Simulation summary

Within HSE12, AlPO4 (aluminum phosphate) [Cmmm] (using the AlAsO4 cell parameters) is found to have a theoretical minimum direct band gap of 4.191 eV.
Within DFT-HSE06, HgAlTeBr [P3m1] is found to have a theoretical minimum direct band gap of 3.067 eV.
BeZn7S5Se3 [P3m1] was studied in TASK, where its theoretical minimum direct band gap equals 3.268 eV.
Within DD-r2SCANH, rhombohedral boron nitride (P = 4.5 GPa) is found to have a theoretical minimum direct band gap of 7.169 eV. When BN (hexagonal (layered), P63/mmc) is measured, the smallest direct gap is 6.42 eV (film, 300 K, photocurrent excitation spectroscopy).
CsGeTlCl6 [P312] was studied in GW (G0W0@HSE06), where its theoretical minimum direct band gap equals 4.077 eV.
Within HISS+SOC, LaCu2InO4 [P-3m1] ((0001) biaxial strain, ε = -3%) is found to have a theoretical minimum direct band gap of 3.654 eV, a strain energy of 17.08 meV atom⁻¹ and an average in-plane stress (σ_xx + σ_yy)/2 (tensile > 0) of -5.924 GPa.
RbAgSe [P4/nmm] (on the lattice of RbNaSe) was studied in DFT-HSE06, where its theoretical minimum direct band gap equals 1.364 eV.
Within DFT-HSE06, zinc blende magnesium selenide [F-43m] ((110) biaxial strain, ε = +2%) is found to have a theoretical minimum direct band gap of 3.388 eV. When unstrained MgSe (zincblende, F-43m) is measured, the band gap is 4.0 eV.
Within optB88-vdW, Rh4Bi4Se3S [R3] (+1.6% strain along the [11-20] axis, no transverse cell relaxation) is found to have a theoretical minimum direct band gap of 0.678 eV.
Within QSGW, ZnPbF6 [R-3] is found to have a theoretical minimum direct band gap of 7.709 eV.
Li2RaGeSe4 [I-42m] ((001) biaxial strain, ε = +1.6%) was studied in DFT-HSE06, where its theoretical minimum direct band gap equals 2.417 eV, its strain energy equals 2.697 meV atom⁻¹ and its average in-plane stress (σ_xx + σ_yy)/2 (tensile > 0) equals 0.992 GPa.
Al2SnSe [I-42d] ((110) biaxial strain, ε = +3%) was studied in evGW0@r2SCAN, where its theoretical minimum direct band gap equals 1.456 eV.
CsO (cesium peroxide) [Immm] was studied in DFT-PBEsol, where its theoretical minimum direct band gap equals 1.778 eV.
CdZn4Se4Te [Imm2] was studied in DFT-HSE06, where its theoretical minimum direct band gap equals 1.667 eV.
Within TASK, LiCa2PSe [P4/mmm] ((001) biaxial strain, ε = -4.5%) is found to have a theoretical minimum direct band gap of 2.655 eV.
ZrOTe [P4/nmm] was studied in DFT-HSE06, where its theoretical minimum direct band gap equals 1.642 eV.